According to HSE06 hybrid DFT, CsRb2BiF6 (R3, rhombohedral) has a calculated E_g of 6.21 eV.
At the HSE06 hybrid DFT level, CrB-type niobium monoboride ((010) in-plane biaxial strain of +4.5%) shows a calculated E_g of 0.00 eV. When unstrained NbB (Cmcm) is measured, the band gap is 0 eV (a metal, no gap).
According to HSE06 hybrid DFT, Ti2InC (R3m, rhombohedral) has a calculated E_g of 0.00 eV. Experimentally, Ti2InC (P63/mmc) has a band gap of 0 eV (a metal, no gap).
At the B3PW91 level, BSi2As (I-42d) (+1.5% biaxial strain in the (001) plane, other dimensions held) shows a calculated E_g of 1.12 eV.
According to HSEsol, MgVGe (P4/nmm, tetragonal) (pressure: 6 GPa) has a calculated E_g of 0.00 eV.
At the LAK level, Y2ScGa6 (P6/mmm, hexagonal) shows a calculated E_g of 0.00 eV.
According to r2SCAN meta-GGA, BaAl (Pm-3m, cubic) (with the lattice vectors of BaMg) has a calculated E_g of 0.00 eV.
According to r2SCAN+D3(BJ)-ATM, Sc6CuAuIn4 (I4/mmm, tetragonal) ((001) in-plane biaxial strain of +1.5%) has a calculated E_g of 0.00 eV.
At the HSE06 hybrid DFT level, Rb3ZnF6 (P-1, triclinic) (with the lattice vectors of K3ZnF6) shows a calculated E_g of 0.00 eV.
According to HSE06 hybrid DFT, BaLa2Ag (P4mm, tetragonal) has a calculated E_g of 0.00 eV.
According to r2SCAN+SOC, RbLiHgF6 (P312, trigonal) (remark: doubtful: a missing or small moment may come from starting with too little spin, or none) has a calculated E_g of 0.00 eV.
According to DFT (PBEsol), Cd4SnTe5 (R3m, rhombohedral) has a calculated E_g of 0.66 eV.
At the HSE06 hybrid DFT level, Be3MgSeTe3 (R3m, rhombohedral) shows a calculated E_g of 2.31 eV.
According to HISS, NbNi (P4/mmm, tetragonal) has a calculated E_g of 0.00 eV.
According to HSE06+D3(BJ), PoTe3Cl4 (Cm) has a calculated E_g of 1.29 eV.
At the DFT (PBEsol) level, CoPdGe4 (R-3m, rhombohedral) ((0001) in-plane biaxial strain of -1%) shows a calculated E_g of 0.00 eV.